{"compound": "Mg2PN3", "space_group": "Cmc2_1", "system": "uniaxially strained by +2.4% along [010], zero transverse strain", "method": "HSE06+BSE", "binding energy of the lowest zero-momentum exciton [eV]": 0.600, "index of refraction at 589 nm (excitons included)": 2.120}
{"compound": "Ga2S3", "space_group": "Cm", "method": "r2SCAN meta-GGA", "average volume per atom [Å³/atom]": 24.1, "expt.": "Ga2S3 (Cc): volume 21.34 Å³/atom (294 K, diffraction)"}